DFT results

crystal, space group, system, functional, result, experiment
CuPt, No. 129, -, HSE06 hybrid DFT, DOS within ~0.2 eV of E_F 0.383 states/eV per atom; mean Fermi speed 8.310 10⁵ m/s, -
Mg2Cd3S5, No. 119, at the lattice parameters of Mg2Cd3Se5, HSE12, theoretical bandgap 2.78 eV, -
LaScSe2O2, No. 41, -, MACE-MPA-0 (machine-learned potential), formation enthalpy -2.53 eV/atom, -
MgPbSe2, No. 164, -, DFT (PBEsol), formation enthalpy -0.84 eV/atom, -
AgInTe2, I-42d, -, DD-RSH-CAM, theoretical lowest direct bandgap 1.089 eV, "smallest direct gap 1.12 eV (300 K, absorption)"
HgInI, No. 216, -, vdW-DF2, theoretical bandgap 2.06 eV, -
MgSb2O6, P-31m, -, HSE06 hybrid DFT, theoretical lowest direct bandgap 4.469 eV, "MgSb2O6 (P42/mnm): optical gap 4.3 eV (powder, optical)"
NbAuLi, No. 67, P = 6 GPa, r2SCAN meta-GGA, maximum first-shell Nb–neighbour separation r_max 3.008 angstrom; volume change -9.099 %, -
Mg6GeO8, No. 225, -, DFT (PBEsol), elastic stiffness coefficient c44 121.2 GPa; Poisson's ratio (Voigt–Reuss–Hill average) 0.205; v_L (polycrystal) 8.598 km/s; transverse sound velocity v_t of the polycrystalline aggregate 5.235 km/s; elastic-constant Debye temperature T_D 802.4 K, -
Pd2B, No. 140, -, r2SCAN meta-GGA, formation enthalpy -0.09 eV/atom, -
W2VSi6, Fmmm, -, PET-OMAD-S (machine-learned potential), bulk modulus 202 GPa, -
Ba2Al4Si3Ge, No. 115, -, DFT (PBEsol), bulk modulus 63 GPa, -